DFT results

Mg2Cd5Se2Te5 (space group R3m)
functional: mBEEF
electron effective mass: 0.15 m_0

NaYIn2Cl6 (space group R3)
functional: optB88-vdW
electron effective mass: 0.75 m_0

MgMoS4 (space group P2/c)
functional: DFT-PBEsol
ΔEf: -0.64 eV/atom

InAlAsSb (space group R3m)
functional: DFT-PBEsol
volume per atom: 28.6 Å³/atom

ZrV4Hf (space group F-43m)
functional: RPA@r2SCAN
ΔEf: 0.04 eV/atom

ScHfAu2 (space group Fm-3m)
functional: PET-OMat-S (machine-learned potential)
elastic stiffness c44: 43.54 GPa
VRH Poisson's ratio: 0.382
longitudinal wave speed cL in a polycrystal: 3.559 km/s
transverse sound velocity vt of the polycrystalline aggregate: 1.553 km/s
elastic Debye temperature θD: 193.4 K

W2RuIr (space group I4/mmm)
functional: r2SCAN+SOC
volume per atom: 14.8 Å³/atom

SiC (space group P3m1), [11-20] axis strained uniaxially by -1.5%
functional: GLLB-SC
computed bandgap energy: 2.83 eV
observed: unstrained SiC (α, P63mc): band gap 3.03 eV

NaMnSe2 (space group I-4m2)
functional: PET-OMat-S (machine-learned potential)
ΔEf: -0.62 eV/atom

SrZrRhAl (space group F-43m)
functional: PET-OMat-S (machine-learned potential)
polycrystalline shear modulus in the Voigt-Reuss-Hill approximation: 13.44 GPa
Hill Young's modulus EH: 38.33 GPa
elastic stiffness c11: 118.1 GPa
elastic stiffness c12: 70.77 GPa
elastic stiffness c44: 9.02 GPa
VRH Poisson's ratio: 0.426

HfZrCN (space group P4/mmm)
functional: SCAN
computed bandgap energy: 0.00 eV

Cu2TiAs2 (space group P-3m1), on the lattice of Cu2HfAs2
functional: DFT (r2SCAN)
average nearest-neighbor distance: 2.488 Å
⟨d⟩ from the Ti site to its 6 NNs: 2.706 Å

MgCeCo2P2 (space group P-3m1)
functional: DFT (r2SCAN)
bulk modulus K: 136 GPa

ZrWS2Te2 (space group P3m1)
functional: r2SCAN+rVV10
ΔEf: -0.81 eV/atom

In2Ga2As3Sb (space group P3m1), [1-100] axis strained uniaxially by -1.6%
functional: r2SCAN+D3(BJ)+SOC
volume per atom: 26.5 Å³/atom

ZrVI6 (space group P-31m), P = 8 GPa
functional: PBEsol0
remark: not the ground state
computed bandgap energy: 1.65 eV

stannite-type CuMn2InSe4 (space group I-42m), -1.5% biaxial strain in the (001) plane
functional: DFT-PBEsol
magnetic moment: 0.00 μB per atom

PtNi2Ga (space group I-4m2)
functional: hybrid DFT (HSE06)
remark: doubtful
lowest ω_opt(Γ) (< 0 if imaginary): -112.7 cm^-1

TiMo3 (space group P4/mmm)
functional: revTPSS
computed bandgap energy: 0.00 eV

MgCdZnS3 (space group P3m1), (0001) in-plane biaxial strain of -3.6%, no out-of-plane cell relaxation
functional: HSEsol
computed direct band gap: 2.828 eV

TiTaAl2 (space group P2/m)
functional: PET-OMat-S (machine-learned potential)
lowest ω_opt(Γ) (< 0 if imaginary): 109.9 cm^-1

rock-salt PbSe (space group Fm-3m), [111] axis strained uniaxially by -2.4%
functional: hybrid DFT (HSE06)
lowest ω_opt(Γ) (< 0 if imaginary): 24.54 cm^-1

AgLa2Y (space group I-4m2)
functional: r2SCAN+SOC
volume per atom: 29.9 Å³/atom

WAl (space group P4/nmm), same cell size and shape as WSi
functional: TPSS
computed bandgap energy: 0.00 eV

FrCs3I4 (space group Cmmm)
functional: DFT (r2SCAN)
volume per atom: 59.9 Å³/atom

rock-salt ScS, [001] axis strained uniaxially by -0.75%
functional: hybrid DFT (HSE06)
computed bandgap energy: 0.00 eV
observed: unstrained ScS (Fm-3m): band gap 0 eV (metallic, no gap)

CdHgSe2 (space group P4/mmm)
functional: PET-OMat-S (machine-learned potential)
volume per atom: 24.1 Å³/atom

ZrNi2Hg3 (space group P6/mmm)
functional: N12
remark: without LO-TO splitting
top zone-centre optical mode: 260 cm^-1

Mg4LaAg (space group P4/mmm)
functional: r2SCAN-L
remark: doubtful
density of electronic states g(E) within roughly 0.2 eV on either side of the Fermi level: 0.555 states/eV per atom

NbTiWSi6 (space group P2)
functional: SCAN
remark: doubtful: it includes the strain energy of another functional's geometry
ΔEf: -0.42 eV/atom

WPt3 (space group Pm-3m)
functional: DFT (r2SCAN)
ρ_calc: 20.86 g/cc
average nearest-neighbor distance: 2.787 Å
length of lattice vector a: 3.942 Å
⟨d⟩ from the Pt site to its 12 NNs: 2.787 Å

CuInTe2 (space group Pmn21)
functional: DFT (LDA)
computed bandgap energy: 0.00 eV
observed: CuInTe2 (chalcopyrite, I-42d): band gap 0.95 eV (298 K)